Within optB86b-vdW, CoNi₃B₂ (No. 42) is found to have a density of states within about 0.2 eV of the Fermi energy of 0.745 states/eV per atom, a spin polarization near EF of -15.29 % and a largest atomic spin magnetic moment of 0.596 μB.
Within r²SCAN, SnFCl (P4/nmm) is found to have an average volume per atom of 19.7 Å3/atom. In experiments on SnFCl (Pnma), the volume is 22.59 Å³/atom (diffraction).
HfZr2TiO8 (P2/m) (+2% biaxial strain in the (001) plane, other dimensions held) was studied in GGA-PBEsol, where its energy difference ΔE with respect to the unstrained lattice equals 14.94 meV per atom and its mean in-plane normal stress in the tension-positive convention equals 9.536 GPa.
FeNiCdZn (No. 25) was studied in revPBE, where its magnetic moment equals 0.76 μB per atom.
ordered MgZr₀.₅Ti₀.₅O₃ (No. 123) was studied in GGA-PBE, where its conduction-band effective mass equals 0.26 m_e.
Within r²SCAN, In₅GaSb₆ (No. 12) is found to have a smallest first-neighbour distance of antimony of 2.881 angstrom and a d_max from Sb to its first coordination shell of 3.098 angstrom.
Within GGA-PBEsol, PbMgSeTe (No. 156) (external pressure of 3 GPa) (remark: doubtful) is found to have a conduction-band effective mass of 0.38 m_e.
Within GGA-PBEsol, Ga₂NAs (No. 216) is found to have a volumetric mass density of 5.583 g/cm3, a mean NN distance of 2.114 angstrom, a unit-cell edge length a of 10.28 angstrom and an average distance from the N site to its 4 nearest neighbors of 2.091 angstrom.